DFT results

With PET-OMat-S (machine-learned potential), we obtain for Ni2 Pd1 Pt1 Si4 (#6) (-1.2% biaxial strain in the (010) plane) a V/N of 13.6 Å^3/atom.
Calculations on rhombohedral aluminum carbide (+3% biaxial strain in the (0001) plane) with GGA-PBE yield a lowest ω_opt(Γ) (< 0 if imaginary) of 170.4 cm-1.
Calculations on Ba2 O6 Sn1 Ti1 (#123) (at 2 GPa) with r²SCAN yield a V/N of 13.3 Å^3/atom.
With GGA-PBEsol, we obtain for As1 Bi1 Sr3 (#221) (at 1.5 GPa) a calculated bandgap energy of 0.00 eV.
Calculations on Mg1 Na2 Sn1 (#194) (+2% uniaxial strain along [0001]) with GGA-PBEsol (remark: without LO-TO splitting) yield a highest Γ-point phonon frequency of 200 cm-1.
With PET-OMAD-S (machine-learned potential), we obtain for SrHg (Pm-3m) (on the lattice of CaHg) a polycrystalline shear modulus in the Voigt-Reuss-Hill approximation of 27.01 GPa, a VRH-averaged elastic modulus E of 70.82 GPa, a C11 of 84.16 GPa, a C12 of 51.56 GPa, a C44 of 37.89 GPa and an isotropic Poisson ratio (VRH) of 0.311.
Calculations on wurtzite boron phosphide with LDA yield a V/N of 11.4 Å^3/atom. As measured, BP (F-43m) has a volume of 11.68 Å³/atom (diffraction).
With r²SCAN+rVV10, we obtain for ordered Sc0.25Ga0.5Al0.25N (#6) an electron effective mass m* of 0.26 mₑ.
With GW (G0W0 from PBE), we obtain for SeS2 (C2) (+2% biaxial strain in the (010) plane, other dimensions held) a calculated minimum direct energy gap of 2.180 eV.
Calculations on AlPO4 (P3121) (on the lattice of AlAsO4) with HSE06@PBE yield a calculated bandgap energy of 7.29 eV. Measurements on unstrained AlPO4 (phase not stated) find an optical gap of 8.1 eV.
Calculations on Fe3 Ga1 Mn3 Si1 (#160) (+1.5% uniaxial strain along [0001], other dimensions held) with GGA-PBE (remark: doubtful) yield an average nearest-neighbor distance of 2.431 angstrom, a minimum first-shell coordination distance d_min of Fe of 2.398 angstrom and a maximum first-shell Fe–neighbour separation r_max of 2.897 angstrom.
With optB88-vdW, we obtain for ordered WS1.5Te0.5 (#44) (+1.6% biaxial strain in the (010) plane) a calculated bandgap energy of 0.31 eV.
Calculations on Hf2 O8 V1 W1 (#65) (+2% biaxial strain in the (100) plane) with LDA yield a net magnetization of 0.24 μB/atom.
With GGA-PBEsol, we obtain for a sheet of BN (-1% biaxial strain in its plane) a VBM depth below vacuum of 5.85 eV.
With PET-OMat-S (machine-learned potential), we obtain for RuPt (P-6m2) a V/N of 14.7 Å^3/atom.
With MACE-MPA-0 (machine-learned potential), we obtain for RuCo2NiSi8 (R3m) (remark: without LO-TO splitting) a highest Γ-point phonon frequency of 350 cm-1.